Computed values

We ran r²SCAN on tetragonal rutile stannic oxide and found that its theoretical smallest direct gap is 1.768 eV. As measured, it has a band gap of 3.7 eV (n-type). We ran HSE06@PBE on W3MoS8 (Pmm2) and found that its theoretical smallest direct gap is 1.978 eV. As measured, Mo0.25W0.75S2 (alloy, P63/mmc) has a band gap of 2.27 eV (1 layer, 300 K, scanning tunnelling spectroscopy). When LiCuB2C2 (P-3m1) is calculated with HSEsol, the theoretical smallest direct gap is 1.831 eV. We ran GGA-PBE on Be3CdO4 (Amm2, orthorhombic) and found that its theoretical smallest direct gap is 2.250 eV.